formula, space group, system, method, remark, result, expt.
tetragonal SnCuPd2, I4/mmm, (010) plane strained biaxially by -3%, r²SCAN+SOC, doubtful, energy relative to the unstrained cell 8.840 meV/atom, -
CuC2N3, Cmcm, -2% biaxial strain in the (001) plane, HSE06+D3, -, computed band gap 3.76 eV, -
cubic PdCoV6, Pm-3, -, r2SCAN meta-GGA, -, density of states within about 0.2 eV of the Fermi level 1.286 states/eV per atom, -
orthorhombic Rh5Ti, Cmmm, at 10 gigapascals, DFT (PBEsol), -, lowest optical phonon at the zone centre (negative if imaginary) 155.5 cm⁻¹, -
cubic In2Rh, Fm-3m, -, DFT-LDA, -, mean Fermi velocity 8.419 10⁵ m/s, -
rhombohedral LaCaNS, R3m, -, DFT (PBEsol), -, long-wavelength refractive index (mean over directions) 2.660, -
Cu2BrI, P42cm, -, HSE06+D3(BJ), -, volume 26.4 Å³ per atom, -
rhombohedral SnPb, R-3m, "uniaxial [1-100] strain of -3%, laterally clamped", r2SCAN meta-GGA, without LO-TO splitting, top optical phonon 167 cm⁻¹, -
rhombohedral AlGa3P4, R3m, -, HSE06 hybrid DFT, -, computed band gap 2.27 eV, -
W3RuN4, P3m1, -, PET-OMat-S (machine-learned potential), -, energy of formation -0.05 eV per atom, -
sphalerite (ZnS), -, shear strain of +6.75% between the [110] and [001] directions, r2SCAN meta-GGA, -, static permittivity 8.6, "unstrained ZnS (F-43m): static permittivity = 8.9 (300 K, oscillator fit to infrared reflectivity)"
monoclinic Au2RbCs3P2, Pm, -, r2SCAN meta-GGA, doubtful, mean electronic relative permittivity 6.179; long-wavelength refractive index (mean over directions) 2.486, -